Computed values

ZnGeN2 in R3m by SevenNet-0 (machine-learned potential) -> c44 58.18 GPa
cubic CsPbBr3 in Pm-3m by DFT (PBEsol) -> formation energy -1.41 eV atom⁻¹
beta-Ga₂O₃ in C2/m, (100)-oriented surface, 11.9-Å-thick slab by DFT (LDA) (remark: doubtful: it includes the strain energy of another functional's geometry) -> specific surface energy 0.80 J/m2
α-GeSe in Pnma, sheet, 1 layer by HSE06@PBE -> theoretical direct gap E_g,dir 1.588 eV [observed: GeSe (Pnma): smallest direct gap = 1.52 eV (nanostructure, 4 layers, diffuse reflectance)]
tetragonal LaFeSi in P4/nmm by DFT (r2SCAN) -> formation energy -0.43 eV atom⁻¹
monoclinic ordered ZnS₀.₇₅Se₀.₂₅ in Cm, (010)-oriented surface, 5.9-Å-thick slab by DFT (LDA) -> conduction band minimum below the vacuum level 3.75 eV
4H-Ge by DFT (PBE) -> unit-cell edge length a 4.072 Å, c-axis lattice parameter 13.35 Å [observed: a = 3.99, c = 13.107 Å (4-layer polytype, powder X-ray diffraction refinement)]
orthorhombic ordered Hf₀.₇₅Zr₀.₂₅O₂ in Amm2, niobium-on-hafnium substitution (site 1 of 2), 1/6 substitution by PET-OMat-S (machine-learned potential) -> substitution energy E_sub 3.87 eV